DFT results

- Ga3PAs2 (P3m1): HSE06 hybrid DFT calculated maximum bandgap in the neighbourhood of the Fermi energy 1.827 eV, calculated electronic gap between occupied and empty levels 1.827 eV
- InAlN2 (P3m1, #156): PBE0@PBE calculated maximum bandgap in the neighbourhood of the Fermi energy 2.340 eV, calculated electronic gap between occupied and empty levels 2.340 eV; vs observed: Al0.5In0.5N (alloy, wurtzite, P63mc): optical gap 2.56 eV (film, sputtered on sapphire, degenerate n-type 10^20-10^21 cm-3, Burstein-Moss shifted)
- GeSi9 (R3m, #160), P_Si (site 9 of 9), doped with 3.7% phosphorus: GFN1-xTB (tight binding) calculated maximum bandgap in the neighbourhood of the Fermi energy 0.489 eV, calculated electronic gap between occupied and empty levels 0.000 eV
- WSeS (P-6m2, #187): PBE0 calculated maximum bandgap in the neighbourhood of the Fermi energy 1.722 eV, calculated electronic gap between occupied and empty levels 1.722 eV; vs observed: WSeS (P3m1): optical gap 1.84 eV (film, 1 layer, photoluminescence band centre)
- w-AlN: HSE06@PBE calculated maximum bandgap in the neighbourhood of the Fermi energy 5.390 eV, calculated electronic gap between occupied and empty levels 5.390 eV; vs observed: band gap 6.1 eV (wurtzite, single crystal, 1.7 K, optical reflectance plus estimated exciton binding energy)
- Ga2SeS (P3m1, #156): DFT-LDA calculated maximum bandgap in the neighbourhood of the Fermi energy 0.880 eV, calculated electronic gap between occupied and empty levels 0.880 eV
- Ca8SCl15 (Cm), far pair: DFT-LDA calculated maximum bandgap in the neighbourhood of the Fermi energy 3.687 eV, calculated electronic gap between occupied and empty levels 0.150 eV
- rutile SnO2 (P4_2/mnm, #136), neutral F_i, supercell size: 24 atoms: mBJ calculated maximum bandgap in the neighbourhood of the Fermi energy 1.592 eV, calculated electronic gap between occupied and empty levels 1.592 eV; vs observed: undoped SnO2 (P42/mnm): band gap 3.6 eV (bulk)
- 6H-GeC, B_Ge (site 3 of 3), substituted fraction x = 1/18: GFN1-xTB (tight binding) calculated maximum bandgap in the neighbourhood of the Fermi energy 3.005 eV, calculated electronic gap between occupied and empty levels 0.000 eV
- Pb6SiO8 (P6_3mc, #186), neutral Li_i, supercell size: 30 atoms: optB88-vdW calculated maximum bandgap in the neighbourhood of the Fermi energy 2.002 eV, calculated electronic gap between occupied and empty levels 0.000 eV
- Ba2TiMnO6 (Fm-3m, #225), Pb_Ba, substituted fraction x = 1/8: r2SCAN meta-GGA (remark: not the ground state) calculated maximum bandgap in the neighbourhood of the Fermi energy 1.426 eV, calculated electronic gap between occupied and empty levels 1.426 eV
- Ge5Si7 (R3): HSE06@PBE calculated maximum bandgap in the neighbourhood of the Fermi energy 0.942 eV, calculated electronic gap between occupied and empty levels 0.942 eV
- wurtzite AlAs (P63mc), Se substituting for As, 1 in 18: HSEsol calculated maximum bandgap in the neighbourhood of the Fermi energy 1.881 eV, calculated electronic gap between occupied and empty levels 0.000 eV, maximum site-projected spin moment 0.041 μB; vs observed: undoped AlAs (zinc blende, F-43m): band gap 2.15 eV (300 K, indirect)
- MgSn3O4 (Pmm2, #25), neutral Mg_Sn (site 2 of 2), supercell size: 32 atoms: PBEsol+D3(BJ) calculated maximum bandgap in the neighbourhood of the Fermi energy 0.724 eV, calculated electronic gap between occupied and empty levels 0.724 eV
- rutile TiO2 (P4_2/mnm, #136), Si_Ti, substituted fraction x = 1/8: AM05 calculated maximum bandgap in the neighbourhood of the Fermi energy 1.754 eV, calculated electronic gap between occupied and empty levels 1.754 eV; vs observed: undoped TiO2 (rutile, P42/mnm): band gap 3.0 eV
- thenardite (Na2SO4) (Fddd), F substituting for O, 1 in 16: PW91 calculated maximum bandgap in the neighbourhood of the Fermi energy 3.214 eV